First-principles data

Task: estimate the DFT (PBE) result for the (11-20) surface of GeSi2 (P3m1) (3.9 Å film, hydrogen-capped).
Answer: electron affinity 2.9 eV

Q: What does DFT (PBEsol) give for the (100) face of BiLiSeTe (Pmn2_1) (6.7-Å-thick slab)?
A: The electron affinity is 4.3 eV.

Task: estimate the LAK result for a sheet of In4TeSe2S (Pm) (1 layer) (remark: doubtful).
Answer: electron affinity 4.1 eV

Q: What does DFT (PBE) give for the (001) surface of monoclinic HfO2 (P21/c) (10.6 Å film)?
A: The electron affinity is 2.9 eV.
When HfO2 (phase not stated) is measured, the electron affinity is 2.5 eV.

Q: What does DFT (PBEsol) give for the (001) face of rock salt lithium chloride (7.7-Å-thick slab)?
A: The electron affinity is 1.2 eV.

Q: What does DFT (PBEsol) give for the (110) face of zircon-type BNbO4 (8.9-Å-thick slab)?
A: The electron affinity is 5.3 eV.

Task: estimate the DFT (PBEsol) result for the (001) face of ordered Ge0.5Si0.5O2 (P2/c) (7.0-Å-thick slab).
Answer: electron affinity 4.2 eV

Q: What does WC give for the (10-10) face of 2H-gallium antimonide (7.5-Å-thick slab)?
A: The electron affinity is 4.1 eV.
Experiment gives GaSb (F-43m) an electron affinity of 4.03 eV.

Task: estimate the DFT (PBEsol) result for the (100) face of Zn4MgSeTe4 (Imm2) (6.5-Å-thick slab).
Answer: electron affinity 3.6 eV

Task: estimate the rSCAN result for a 2D sheet of cadmium chloride (CdCl2) (R-3m) (2-layer stack).
Answer: electron affinity 4.1 eV

Q: What does rev-vdW-DF2 give for a 2D sheet of Pt2Sn2Se7S (remark: doubtful)?
A: The electron affinity is 4.9 eV.

Task: estimate the RPBE result for the (11-20) face of AlGaO3 (R3c) (7.3-Å-thick slab).
Answer: electron affinity 4.5 eV

Task: estimate the DFT-LDA result for the (010) face of Bi2Sb2Se3Te3 (C2/m) (8.4-Å-thick slab).
Answer: electron affinity 4.1 eV

Q: What does DFT (PBE) give for the (110) surface of zinc-blende CdTe (F-43m) (9.4 Å film)?
A: The electron affinity is 3.9 eV.
As measured, CdTe (F-43m) has an electron affinity of 4.28 eV.

Q: What does DFT (PBE) give for the (001) surface of rutile TiO2 (P42/mnm) (4.4 Å film)?
A: The electron affinity is 4.1 eV.
In experiments on TiO2 (rutile, P42/mnm), the electron affinity is 4 eV.

Q: What does HSE06 hybrid DFT give for the (010) face of bismuth selenoiodide (BiSeI) (Pnma) (6.3-Å-thick slab)?
A: The electron affinity is 4.0 eV.
Measurements on BiSeI (Pnma) find an electron affinity of 4.1 eV (film, UPS ionisation energy minus the measured optical gap).

Task: estimate the HSE06@PBE result for the (110) face of chalcopyrite AGSe (I-42d) (6.4-Å-thick slab).
Answer: electron affinity 4.0 eV

Task: estimate the DFT (PBEsol) result for the (110) face of LiSi2N3 (Cmc2_1) (13.8-Å-thick slab).
Answer: electron affinity 1.9 eV

Task: estimate the r2SCAN meta-GGA result for the (11-20) face of β-potassium bismuth sulfide (8.2-Å-thick slab).
Answer: electron affinity 2.2 eV

Task: estimate the SCAN result for a 2D sheet of Sn3S2Se4.
Answer: electron affinity 5.2 eV

Task: estimate the r2SCAN meta-GGA result for the (010) face of TaPb2YO6 (Amm2) (6.2-Å-thick slab).
Answer: electron affinity 2.0 eV

Q: What does DFT (PBE) give for a 2D sheet of SnTiS4?
A: The electron affinity is 6.3 eV.

Task: estimate the DFT (PBEsol) result for the (110) face of Na2PS3 (C2/m) (16.7-Å-thick slab).
Answer: electron affinity 2.2 eV

Q: What does DFT (PBEsol) give for the (11-20) face of ZnCdLi2P2 (R3m) (6.3-Å-thick slab)?
A: The electron affinity is 3.5 eV.

Q: What does PBE+D3 give for the (11-20) face of ordered CdSe0.5Te0.5 (R3m) (6.7-Å-thick slab)?
A: The electron affinity is 3.9 eV.

Q: What does vdW-DF-cx give for a 2D sheet of Mo3SeS5 (Cm) (thickness 1 layer) (remark: doubtful)?
A: The electron affinity is 4.0 eV.

Task: estimate the RPBE+D3 result for the (010) face of Al2In2N3P (Cm) (7.0-Å-thick slab).
Answer: electron affinity 4.1 eV

Task: estimate the HSE06@PBE result for the (11-20) face of AgSbSeTe (P3m1) (4.2-Å-thick slab).
Answer: electron affinity 3.2 eV

Task: estimate the r2SCAN meta-GGA result for the (110) surface of rock-salt KCl (Fm-3m) (20.3 Å film).
Answer: electron affinity 0.9 eV
As measured, KCl (Fm-3m) has an electron affinity of 0.38 eV (single crystal, additively coloured crystal with K colloids, 300-450 C, assuming metal work function 2.2 eV, electronic conductivity temperature dependence).

Q: What does HSE06@PBE give for the (010) face of HfAgRbTe3 (P2_1/m) (8.3-Å-thick slab)?
A: The electron affinity is 3.1 eV.

Q: What does DFT (PBE) give for a 2D sheet of Hf3Se2S3Te?
A: The electron affinity is 4.9 eV.

Task: estimate the DFT (PBE) result for a 2D sheet of Sn2GeS2Se4 (remark: doubtful).
Answer: electron affinity 5.1 eV